First-principles data

- ZnAl2Te4 (I-4): r2SCAN meta-GGA compression modulus 35 GPa
- In7GaSe8 (R3m): r2SCAN meta-GGA E 30 GPa
- hexagonal ZrO (P-62m): r2SCAN meta-GGA G-modulus 127 GPa, E 316 GPa
- tetragonal Ta$_{2}$VRe$_{2}$ intermetallic (I4/mmm), (110) surface: r2SCAN meta-GGA electron work function 4.69 eV
- calcite lutetium orthoborate (R$\bar{3}$c): G0W0 with spin-orbit coupling calculated VBM–CBM gap 7.89 eV
- monoclinic strontium dioxide (SrO$_{2}$) (C2/c): HSE06 hybrid DFT calculated minimum vertical gap between the valence and conduction bands 5.31 eV
- rhombohedral hafnium aluminum carbide (Hf$_{3}$Al$_{3}$C$_{5}$) (R3m): r2SCAN meta-GGA G-modulus 165 GPa, E 392 GPa
- monoclinic lanthanum aluminum oxide (La$_{4}$Al$_{2}$O$_{9}$) (P2$_{1}$/c): HSE06 hybrid DFT calculated VBM–CBM gap 5.75 eV
- SrMo5O8 (P21/c), (011) surface: r2SCAN meta-GGA ionisation energy 3.26 eV
- tetragonal sodium silver aluminum silicide (Na$_{2}$AgAl$_{4}$Si$_{2}$) (P4/nmm): r2SCAN meta-GGA G-modulus 30 GPa, E 76 GPa
- cubic IrPTe (P2$_{1}$3), temperature: 300: r2SCAN meta-GGA κ$_{ph}$ ∥ c (300 K, BTE, r2SCAN) 36.32 W/(m K)
- monoclinic vanadium molybdenum oxide (V$_{2}$Mo$_{2}$O$_{11}$) (C2): r²SCAN+U, of the electrons alone, at long wavelengths birefringence δ 0.565, refractive index 2.306
- Nd2InN3 (Pnma): r2SCAN meta-GGA density 7.92 g/cm^3, energy above the lowest-energy combination of other phases 65 meV per atom
- rhombohedral zirconium niobium nitride (Zr$_{6}$NbN$_{7}$) (R$\bar{3}$): isotropic Eliashberg theory in r²SCAN T$_{c}$ obtained from the isotropic Eliashberg equations with the r²SCAN functional 16.3 K
- rhombohedral SeTeW (R3m), carriers: electrons: a thermal average over PBEsol's bands (fitted to HSE06's, with spin-orbit coupling) n-type conductivity effective mass from HSE06 bands 0.448 m₀
- CuHgInTe3 (P2221): HSE06 hybrid DFT calculated minimum vertical gap between the valence and conduction bands 0.64 eV, density 6.56 g/cm^3, energy above the lowest-energy combination of other phases 3 meV per atom
- LuCu6Ta7O22 (C2), (110) surface: r²SCAN+U surface energy σ 1.30 J m⁻²
- In2S3 (P3112), temperature: 300: Boltzmann equation in r²SCAN Tr(κ$_{L}$)/3 at room temperature from DFT (r2SCAN) and the Boltzmann transport equation 0.86 W/(m K), lowest directional κ$_{L}$ at room temperature (r2SCAN, phonon BTE) 0.79 W/(m K), ratio of largest to smallest principal lattice thermal conductivity at room temperature from the phonon Boltzmann equation at the r²SCAN level 1.13, mean phonon Γ/ω at room temperature (r2SCAN BTE) 6.70 %
- monoclinic thallium lead oxide (Tl$_{2}$Pb$_{2}$O$_{3}$) (P2$_{1}$/c), temperature: 300: Boltzmann equation in PET-MAD, on a structure that the potential relaxed and DFT didn't off-diagonal share of the lattice thermal conductivity at room temperature in an MLIP-based BTE calculation 35.85 %, 4ph share of the total scattering rate of heat-carrying phonons at room temperature (phonon BTE with an ML potential) 10.5 %, phonon MFP at 50% of cumulative κ$_{L}$ at room temperature from the Boltzmann transport equation with an MLIP 10.4 nm, lattice contribution to the a-axis thermal conductivity at room temperature (MLFF + BTE) 0.54 W/(m K), BTE-calculated LTC along the b axis at room temperature using a machine-learning force field (MLFF) 0.68 W/(m K), phonon thermal conductivity along the c axis at room temperature from the BTE with an ML potential 0.83 W/(m K)
- tetragonal Fe$_{3}$Co intermetallic (P4/mmm): r2SCAN meta-GGA compression modulus 198 GPa
- cubic F$_{12}$Sb$_{2}$Sn (Pa$\bar{3}$): HSE06+D3 calculated minimum vertical gap between the valence and conduction bands 5.81 eV, density 4.40 g/cm^3, energy above the lowest-energy combination of other phases 52 meV per atom
- CaCu4Si3 (P4/mmm): r2SCAN meta-GGA current spin polarisation (positive for majority spin) 0.00 %, smallest unscreened plasma frequency for any polarisation direction 5.29 eV, maximum plasma frequency over all directions 6.29 eV, product of bulk resistivity and electron mean free path 11.1 10⁻¹⁶ Ω m², resistivity × electron MFP, best axis 10.3 10⁻¹⁶ Ω m², resistivity scaling figure of merit ρ$_{0}$ × λ (worst axis) 13.4 10⁻¹⁶ Ω m²
- tetragonal lead palladium oxide (PbPdO$_{2}$) (I4/mmm): r2SCAN meta-GGA mean atomic volume 17.7 A^3/atom [experiment: PbPdO2 (Imma): volume = 15.05 Å³/atom (diffraction)]
- rhombohedral Al$_{4}$B$_{6}$O$_{15}$ (R3), (10$\bar{1}$0) surface: r2SCAN meta-GGA surface energy σ 1.34 J m⁻²
- trigonal lutetium zinc sulfide (Lu$_{2}$ZnS$_{4}$) (P$\bar{3}$m1): HSE06 hybrid DFT calculated VBM–CBM gap 1.88 eV [experiment: Lu2ZnS4 (olivine type, Pnma): band gap = 3.7 eV]
- cubic ruthenium osmium silicide (Ru$_{3}$OsSi$_{4}$) (Im$\bar{3}$m), (211) surface: r2SCAN meta-GGA electron work function 4.81 eV
- triclinic CsRb$_{3}$S$_{3}$Te$_{3}$ (P1): r²SCAN+rVV10 heat of formation -0.96 eV per atom
- NiAs-type MgTe (P63/mmc): r²SCAN+rVV10 compression modulus 52 GPa
- orthorhombic Ba$_{3}$Ca$_{12}$Nb$_{16}$O$_{48}$Rb (Pmmm): r2SCAN meta-GGA magnetic moment per atom 0.00 μB per atom
- La2O2(O2) (C2/m): HSE06 hybrid DFT calculated VBM–CBM gap 5.28 eV
- monoclinic Ag$_{6}$CaGe$_{4}$Mg$_{2}$O$_{12}$ (C2/m): r²SCAN, from the optical spectrum free-carrier plasma frequency ω$_{p}$ 3.60 eV
- orthorhombic ruthenium beryllium silicide (Ru$_{4}$BeSi$_{2}$) (Pnma): r2SCAN meta-GGA density 9.13 g/cm^3, energy above the lowest-energy combination of other phases 77 meV per atom, energy of cohesion 5.92 eV per atom, electronic density of states at the Fermi level N(E$_{F}$) 0.82 per eV per atom